compound & space group & case & expt. & functional & remark & formation energy per atom [eV/atom] \\
\hline
Hf$_{2}$Nb$_{2}$N$_{3}$ & No. 160 & - & - & optB88-vdW & doubtful: it includes the strain energy of another functional's geometry & -1.2 \\
Sb2TeSe & P3m1 & - & - & optB88-vdW & - & -0.2 \\
Nb$_{3}$AsP$_{2}$ & No. 8 & Cm site ordering, fraction of unlike pairs = 50% & - & LAK & doubtful: it includes the strain energy of another functional's geometry & -0.9 \\
K$_{2}$AgTaS$_{4}$ & No. 70 & - & - & revPBE & - & -1.1 \\
WO$_{3}$ & No. 221 & - & formation enthalpy = -843 kJ/mol (ReO3 type) & DFT-PBEsol & - & -2.2 \\
TlAsO$_{4}$ & No. 82 & - & - & DFT-PBEsol & - & -1.0 \\
EuGa$_{2}$B$_{2}$O$_{7}$ & No. 63 & - & - & PBE+U & - & -2.7 \\
BaMgC2O6 & R-3m & - & formation enthalpy = -2351 kJ/mol (powder, 298.15 K, temperature dependence of the solubility product) & LAK & - & -2.4 \\
InAlAsSb & No. 156 & - & - & SCAN & doubtful: it includes the strain energy of another functional's geometry & -0.3 \\
MnFeNi$_{2}$ & No. 123 & - & - & DFT-PBEsol & not the ground state & 0.0 \\
wurtzite GaP & No. 186 & - & GaP (zincblende, F-43m): formation enthalpy = -0.5193 eV/atom (298 K) & DFT-r2SCAN & doubtful: it includes the strain energy of another functional's geometry & -0.5 \\
WHfS$_{2}$Se$_{2}$ & No. 156 & - & - & PET-OMat-S (machine-learned potential) & doubtful: it includes the strain energy of another functional's geometry & -0.9 \\
Ba$_{3}$Ti$_{2}$SnO$_{9}$ & No. 38 & - & - & LAK & doubtful: it includes the strain energy of another functional's geometry & -3.1 \\
In$_{3}$B$_{5}$N$_{8}$ & No. 44 & - & - & PET-OMat-S (machine-learned potential) & doubtful: it includes the strain energy of another functional's geometry & 0.1 \\
LaTiNO$_{2}$ & No. 51 & - & - & DFT-PBEsol & - & -2.8 \\
InGaSb$_{2}$ & No. 156 & - & - & DFT-PBEsol & - & -0.1 \\